Q: What does r²SCAN give for monoclinic SrCu<sub>2</sub>Sn<sub>2</sub> [C2/m, No. 12]?
A: The volume is 22.3 A^3/atom.

Q: What does r²SCAN give for tetragonal SrZn<sub>3</sub>Al [I4mm, No. 107]?
A: The bulk modulus K is 56 GPa.

Task: estimate the r²SCAN result for Y2InGa2 [P4/mbm].
Answer: ħω_p 3.42 eV, v<sub>F</sub>,rms 4.20 ×10⁵ m/s, λ × ρ<sub>0</sub> 19.2 ×10⁻¹⁶ Ω m², smallest principal plasma frequency 3.37 eV, largest principal plasma frequency 3.44 eV and ρλ product along the best axis 18.9 ×10⁻¹⁶ Ω m²

Q: What does r2SCAN+rVV10 give for CsKBeBr4 [P21/m]?
A: The Be–Br nearest-neighbor distance is 2.18 Å, the K–Br nearest-neighbor distance is 3.24 Å and the Cs–Br nearest-neighbor distance is 3.58 Å.

Q: What does r²SCAN give for hexagonal MgFe<sub>6</sub>Ge<sub>6</sub> [P6/mmm, No. 191]?
A: The interband ε<sub>2</sub> at 0.5 eV is 64, the interband ε<sub>2</sub> at 0.75 eV is 49, the interband ε<sub>2</sub> at 1 eV is 35, the interband ε<sub>2</sub> at 1.25 eV is 33, the interband ε<sub>2</sub> at 1.5 eV is 28 and the interband ε<sub>2</sub> at 2 eV is 21.

Q: What does r2SCAN+U give for monoclinic FeTi<sub>2</sub>O<sub>5</sub> (iron dititanate) [C2/c, No. 15]?
A: The volume is 10.8 A^3/atom.
In experiments on FeTi2O5 (Cmcm), the volume is 11.62 Å³/atom (diffraction).

Task: estimate the r2SCAN+rVV10 result for orthorhombic AgAu<sub>2</sub>GeSe<sub>4</sub> [I222, No. 23].
Answer: N_4d(E<sub>F</sub>) of Ag in states/(eV·Ag atom) 0.62, N_5d(E<sub>F</sub>) of Au in states/(eV·Au atom) 0.39, N_4s(E<sub>F</sub>) of Ge in states/(eV·Ge atom) 0.008, N_4p(E<sub>F</sub>) of Ge in states/(eV·Ge atom) 0.052 and N_4p(E<sub>F</sub>) of Se in states/(eV·Se atom) 0.88

Q: What does r2SCAN+U give for cubic SrCo<sub>3</sub>Pd<sub>4</sub>O<sub>12</sub> [Im-3, No. 204]?
A: The net magnetization is 0.00 μ_B/atom.

Task: estimate the HSE result for alpha-calcium borohydride [Fddd, No. 70].
Answer: calculated bandgap 6.29 eV

Q: What does r²SCAN give for rhombohedral Zr<sub>2</sub>Co<sub>3</sub>Pt [R-3m, No. 166]?
A: The volume magnetization μ<sub>0M</sub> is 0.46 T and the degree of spin polarisation at the Fermi energy is -30 %.

Q: What does r2SCAN+rVV10 give for the 121Sb Mössbauer spectrum of orthorhombic K<sub>8</sub>Sb<sub>2</sub>Te [Immm, No. 71]?
A: The Sb isomer shift δ (vs. InSb) is 1.14 mm/s, the quadrupole coupling eQV_zz at the Sb site is 2.43 mm/s, the principal EFG component V<sub>zz</sub> at the Sb site is -5.55 ×10²¹ V/m² and the asymmetry parameter η of the Sb EFG tensor is 0.11.

Task: estimate the r²SCAN result for hexagonal LuPdAs [P-62m, No. 189].
Answer: shear modulus G 51.7 GPa, elastic modulus 136 GPa, Poisson's ratio (μ) 0.31, ρ<sub>calc</sub> 10.7 g cm⁻³, bulk modulus B 119 GPa and universal elastic anisotropy index 0.14